Computed values

1. AlBP2 [P-4m2, no. 115]: r2SCAN meta-GGA volume per atom 15.8 Å³ per atom
2. Se [P3221]: PET-OMat-S+D3(BJ) (machine-learned potential) volume per atom 27.5 Å³ per atom; vs observed: Se (P21/c): volume 30.13 Å³/atom (diffraction)
3. ZnSe [Fm-3m], +1% biaxial strain in the (001) plane: HSE03 volume per atom 19.2 Å³ per atom; vs observed: unstrained ZnSe (F-43m): volume 22.55 Å³/atom (diffraction)
4. delta-Ni2Al3 [P-3m1, no. 164], ε_[11-20] = -3%, uniaxial: MACE-MPA-0 (machine-learned potential) volume per atom 13.6 Å³ per atom